Pt2ScGe [Cmcm] by anisotropic Eliashberg theory in r2SCAN -> anisotropic Migdal–Eliashberg critical temperature T_c calculated with r²SCAN 0.2 K
Ba3GeO [Pnma] by r2SCAN -> crystallographic density D_x 5.35 g/cc, energy relative to competing phases -29 meV per atom, cohesive energy (E_coh) 4.08 eV atom⁻¹
NbBe2C2 [P-3m1] by r2SCAN -> shear modulus μ 231 GPa, elastic modulus 531 GPa
AlZnAuLi3As3 [C222_1] by HSE06 -> computed minimum direct band gap 1.06 eV, crystallographic density D_x 5.58 g/cc, energy relative to competing phases 28 meV per atom
Ga2Pt2O7 [C2/m], species: O2, start: crystal by r2SCAN (remark: the crystal is unstable) -> energy required to liberate one O2 molecule 0.98 eV per molecule
CsCuO3 [P2_1/c] by r2SCAN+U -> crystallographic density D_x 4.17 g/cc, energy relative to competing phases 126 meV per atom
IrRe3Si4 [R3] by r2SCAN -> bulk modulus B_0 246 GPa
GaMn3BaKAs4 [P2] by r2SCAN (remark: the magnetic order is undecided) -> largest atomic magnetic moment 4.04 μB, volume magnetization μ_0M 0.25 T, energy of the lowest non-ferromagnetic order relative to the ferromagnetic state -341.6 meV per magnetic atom
Zn4CuRu [Amm2] by r2SCAN -> total magnetic moment per atom 0.00 μB per atom
Al2TiB6 [P6/mmm] by r2SCAN -> E_form -0.39 eV atom⁻¹
Cd2Hf2C3N8 [R-3m] by G0W0 from r2SCAN -> onset of fast impact ionization (II) by conduction electrons in one-shot GW 7.6 eV, computed E_g (G0W0, as used in the ionization rates) 3.90 eV, hole energy at the onset of rapid impact ionization from G₀W₀ 8.7 eV, one-shot GW lifetime of electrons 15 eV above the bottom of the conduction band 0.84 fs
ordered Sn0.5Ge0.5Br4 [F-43m] by r2SCAN+rVV10 -> E_form -0.68 eV atom⁻¹
NiCs6As2 [Cmcm] by r2SCAN -> total magnetic moment per atom 0.00 μB per atom
GaYLuSbO7 [P4_122] by AMSET (on r2SCAN's bands) -> electron mobility (μ_e) in the PD 70.5 cm2/V·s, μ_h (photodiode) 8.7 cm2/V·s
TcHf2B2 [P4/mbm], (301) face by r2SCAN -> vacuum work function 3.81 eV
m-Al13Co4 [C2/m], (001) face, spin-restricted by r2SCAN -> surface energy per unit area 1.42 J m-2
InYN2 [R-3m], carriers: electrons by a thermal average over PBEsol's bands (fitted to HSE06's) -> HSE06 conductivity effective mass of electrons 0.213 mₑ
NbCrO4 [P2/c] by r2SCAN+U -> mean atomic volume 10.7 Å^3/atom
HgRbCsGe [Ama2] by HSE06 -> computed minimum direct band gap 0.79 eV
ZnLa2BaO5 [I4/mcm], temperature: 300 by Boltzmann equation in PET-MAD, on a structure that the potential relaxed and DFT didn't -> coherence fraction κ_C/κ_L at room temperature (MLIP, BTE) 20.36 %, proportion of heat-carrying phonon scattering due to 4-phonon interactions at room temperature (Peierls-Boltzmann equation, machine-learning force field) 8.1 %, thermal-conductivity-weighted median phonon mean free path at room temperature from the BTE with a machine-learning interatomic potential 8.9 nm, κ_L along a at room temperature (MLIP, BTE) 2.38 W/m-K, b-axis lattice thermal conductivity at room temperature (machine-learned interatomic potential, phonon BTE) 2.38 W/m-K, phonon thermal conductivity along the c axis at room temperature from the BTE with an ML potential 2.69 W/m-K
Si2CN4 [Cc] by r2SCAN+rVV10 -> total magnetic moment per atom 0.00 μB per atom
DyCo2B2 [I4/mmm], (105) surface, no spin by r2SCAN -> vacuum work function 3.33 eV
ZrMgH4 [R3m] by r2SCAN -> crystallographic density D_x 3.72 g/cc, energy relative to competing phases 22 meV per atom, cohesive energy (E_coh) 3.23 eV atom⁻¹, electronic density of states at the Fermi level N(E_F) 0.10 per eV per atom
RuSrO3 [Cmcm] by r2SCAN -> bulk modulus B_0 168 GPa; vs measured: RuSrO3 (Pnma): bulk modulus = 171.5 GPa (polycrystal, speeds of sound)
TlCuCd2Sb2Se4S2 [I-42m], temperature: 300 by HSE06 -> phonon thermal conductivity in the direction of highest conductivity at room temperature from HSE06 Boltzmann transport calculations 0.31 W/m-K, HSE06-BTE average κ_lat at room temperature with no isotope scattering 0.28 W/m-K, four-phonon scattering rate normalized to the total rate for heat-carrying phonons at room temperature (BTE at the HSE06 level) 27.9 %, MFP below which phonons contribute 50% of κ_lat at room temperature (HSE06, BTE) 1.7 nm, κ_lat (a axis, 300 K, HSE06 BTE) 0.27 W/m-K, κ_lat along the b axis at room temperature from the phonon Boltzmann equation in HSE06 0.27 W/m-K
GaNi2O4 [Imma] by r2SCAN -> crystallographic density D_x 6.03 g/cc, energy relative to competing phases 26 meV per atom, cohesive energy (E_coh) 4.83 eV atom⁻¹, electronic density of states at the Fermi level N(E_F) 0.22 per eV per atom
BeSi4S9 [P4_2/mnm], (100) face by r2SCAN -> ionisation energy 6.39 eV
ZnCu2SiSe2S2 [C2] by phonons at Γ and the response to a field (r2SCAN) -> ε_static as supplied to AMSET 9.8, effective energy of the polar optical phonons 32 meV
PbNa6Br2Cl6 [Fm-3m], temperature: 300 by Boltzmann equation in PET-MAD, on a structure that the potential relaxed and DFT didn't -> mean ratio of phonon linewidth to phonon frequency at room temperature from the Boltzmann equation with MLIP force constants 10.52 %
Zn3BeB6O13 [R3m] by PBEsol -> orientation-averaged dn/dp 0.09 10⁻³ per GPa, max. stress optical coefficient (SOC) 3.31 per TPa, maximum M_2 (longitudinal acoustic mode) 0.13 10⁻¹⁵ s³/kg, max. Brillouin FOM (n⁷p²/ρv) 11.4 10⁻⁹ m² s/kg
ScZrN2 [P4/nmm] by r2SCAN -> total magnetic moment per atom 0.00 μB per atom
TlBaLaSc2S6 [Cc] by r2SCAN -> mean atomic volume 24.8 Å^3/atom